Calculated properties

PdCrO2 (R-3m, rhombohedral)
functional: BLYP
Cr spin moment: 2.27 μB
expt.: ordered moment 2.2 μB (for Cr, at 2 K, by neutron diffraction, on a single crystal)

Tl3VS4 (I-43m, cubic), on the r2SCAN+rVV10 structure
functional: PBEsol-1/2
computed E_gap: 2.38 eV
expt.: band gap 1.76 eV (cubic, photoconductivity)

2H-ZnS
functional: RPBE
ε_inf: 5.72
expt.: ZnS (F-43m): electronic permittivity 5.13

Ti3GeC2 MAX phase
functional: r2SCAN+D4
elastic modulus C33: 357 GPa
elastic modulus C44: 143 GPa
elastic modulus C66: 142 GPa

Ba2YInTe5 (Cmc2_1, orthorhombic), on the r2SCAN+rVV10 structure
functional: G0W0 from r2SCAN
computed E_gap: 1.79 eV
expt.: band gap 1.36 eV (powder, diffuse reflectance)

Cr5Ge3 (I4/mcm, tetragonal)
functional: BLYP
E_f: 0.18 eV/atom

orthorhombic Ta3N5
functional: r2SCAN-L
remark: without LO-TO splitting
ω_max(Γ): 882 cm-1
expt.: Ta3N5 (orthorhombic Ta3N5, Cmcm): highest zone-centre phonon 910 cm⁻¹ (film, 300 K, Raman spectroscopy)

L12 ScRh3
functional: HSE06
net spin moment: 0.00 μB/atom

rock-salt TmAs
functional: vdW-DF3-opt2
E_f: -1.56 eV/atom
expt.: formation enthalpy -72.8 kcal/mol, or -1.58 eV/atom (NaCl structure)

H-phase Ti2AlC
functional: LDA
compression modulus: 153 GPa
expt.: bulk modulus 144 GPa (polycrystal, ultrasonic speeds of sound)

sillenite-type Bi12TiO20, on the r2SCAN structure
functional: mTASK
computed minimum direct band gap: 4.33 eV

VMoO5 (P4/n)
functional: HSE06+D3
remark: D3 may have made this false
computed E_gap: 3.25 eV
expt.: band gap 1.6 eV (photoacoustic spectroscopy)

C40 NbSi2 (P6222)
functional: HSE06+D3
E_f: -0.77 eV/atom
expt.: formation enthalpy -138 kJ/mol (298 K)

Li2MoO3(TeO3) (P2_1/c, monoclinic)
functional: revPBE+D3
computed minimum direct band gap: 3.03 eV

hexagonal Laves phase ScFe2 (P6_3/mmc, hexagonal)
functional: r2SCAN0
length of lattice vector a: 5.149 angstrom
unit-cell edge length c: 8.286 angstrom
expt.: a = 4.954, c = 8.104 Å (powder, energy-dispersive XRD at zero pressure)

K2ZnSn2Se6 (P4/ncc)
functional: PBEsol
E_f: -0.70 eV/atom

CsCl-type GdRh
functional: r2SCAN+rVV10
longitudinal sound speed: 3.84 km/s
shear sound velocity: 1.77 km/s
Debye characteristic temperature: 218 K
expt.: Debye temperature 198 K (CsCl type, polycrystal, calorimetric, heat pulse calorimetry)

CsCl-type ScCu
functional: r2SCAN+rVV10
length of lattice vector a: 3.225 angstrom
expt.: a = 3.257 Å (experimental lattice constant quoted from earlier work)

trirutile ZnTa2O6
functional: BLYP
average volume per atom: 12.1 A^3/atom
expt.: ZnTa2O6 (Pbcn): volume 11.32 Å³/atom (diffraction)

Ni2P (P-62m, hexagonal)
functional: RPBE
average volume per atom: 11.5 A^3/atom
expt.: volume 11.17 Å³/atom (diffraction)

ScPd (Pm-3m, cubic)
functional: PBE0
average volume per atom: 18.0 A^3/atom
expt.: volume 17.69 Å³/atom (diffraction)

YbP (Fm-3m)
functional: revPBE
elastic modulus C33: 151 GPa
elastic modulus C44: 24.1 GPa
elastic modulus C66: 24.1 GPa
expt.: C44 62 GPa (NaCl structure, single crystal, Brillouin scattering)

Re2P (Pnma, orthorhombic)
functional: LDA
compression modulus: 335 GPa
expt.: bulk modulus 304 GPa (powder)

InCl3 (C2/m, monoclinic)
functional: PBEsol
E_f: -1.18 eV/atom
expt.: formation enthalpy -128.5 kcal/mol (298 K)